Simulation summary

## NiCN2 in P-6m2, under 16 GPa pressure
HSE06 hybrid DFT results
largest atomic spin magnetic moment: 1.496 Bohr magnetons

## Cs2MoOF5 in I4mm, under biaxial strain of -3.6% in the (001) plane, other dimensions fixed
DFT-LDA results
largest atomic spin magnetic moment: 0.812 Bohr magnetons
energy relative to the unstrained structure: 10.31 meV atom⁻¹
average in-plane stress (tensile positive): -2.775 GPa

## Ni3TeO6-type ScSbMn2O6
r2SCAN meta-GGA results
remark: not the ground state
largest atomic spin magnetic moment: 4.325 Bohr magnetons
experimental value: ordered moment 4.62 μB (for Mn, 4 K, neutron powder diffraction)

## VSeBr in P2_1/m, under 2 GPa pressure
rVV10 results
remark: doubtful: it relaxed to a cell whose proportions differ from the given one's by over 8%
largest atomic spin magnetic moment: 0.104 Bohr magnetons

## FeTaO4 in F222
HSE06 hybrid DFT results
largest atomic spin magnetic moment: 4.130 Bohr magnetons
experimental value: FeTaO4 (P42/mnm): ordered moment 2.96 μB (for Fe, 77 K)

## In3Ti3AlAs7 in R3m
HSE06 hybrid DFT results
largest atomic spin magnetic moment: 1.243 Bohr magnetons

## Ba2SrMn2O8 in R-3m
PBEsol+SOC results
largest atomic spin magnetic moment: 1.564 Bohr magnetons
highest atom-resolved orbital moment mL in absolute value: 0.033 Bohr magnetons

## Ba2CrSbSO5 in I4mm
LAK results
largest atomic spin magnetic moment: 2.841 Bohr magnetons